Crystal  Symmetry  Method  Result  lab value
Al28 Ta1  No. 217  r2SCAN  unscreened Drude plasma frequency ħω_p 4.79 eV; lowest plasmon frequency 16.23 eV; −ε_1/ε_2 at 633 nm 1.6; α_s (opaque sample) 13 %; fraction of daylight transmitted by a 10-nm-thick film 7 %; mean interband ε″ (800–2500 nm) 157  -
Cu1 Sb2 Zn1  No. 164  r2SCAN  Cu 3d projected DOS at the Fermi level (states/eV per Cu atom) 0.17; Zn 3d projected DOS at the Fermi level (states/eV per Zn atom) 0.015; Sb 5s projected DOS at the Fermi level (states/eV per Sb atom) 0.042; Sb 5p projected DOS at the Fermi level (states/eV per Sb atom) 0.62  -
Ir3 Ni1 Y2  No. 166  r2SCAN  volume-normalised absorption cross-section of a small spherical particle in water over 400–700 nm 13 μm²/μm³; volume-normalised absorption cross-section of a small spherical particle in water over 700–1350 nm 3.6 μm²/μm³  -
Pt1 Tl2  No. 140  r2SCAN  V/N 22.6 Å³/atom  volume 21.58 Å³/atom (diffraction)
Cs3 Li1 O16 Ti7  No. 1  HSE06  theoretical direct band gap 4.60 eV; theoretical band-gap energy (incl. SOC) 4.55 eV  -
Ge1 Li1 Te3 V1  No. 11  r²SCAN+rVV10  modulus of the germanium nuclear quadrupole coupling e²Qq/h 28.7 MHz; Ge NQR frequency ν_NQR (highest line) 4.75 MHz; V-site V_zz 2.50 ×10²¹ V/m²; EFG asymmetry (V) 0.55; modulus of the vanadium nuclear quadrupole coupling e²Qq/h 3.14 MHz; V NQR frequency ν_NQR (highest line) 0.651 MHz  -
Cl6 K1 Np1 V1  No. 163  r²SCAN+U+rVV10 shifted to the HSE06 gap  direct absorption edge (α = 1 μm⁻¹) 4.40 eV; theoretical absorption onset relative to the band gap 0.63 eV; direct absorption edge (α = 10 μm⁻¹) 5.05 eV; direct optical absorption coefficient α at λ = 589 nm 0.00 per μm; ideal solar cell efficiency η (thickness L = 0.5 μm, direct absorption) 0.0 %  -
C9H10O4  No. 2  r²SCAN+rVV10  E_above_hull 214 meV per atom; cohesion energy 4.90 eV/atom; ρ_calc 1.55 g/cm^3  -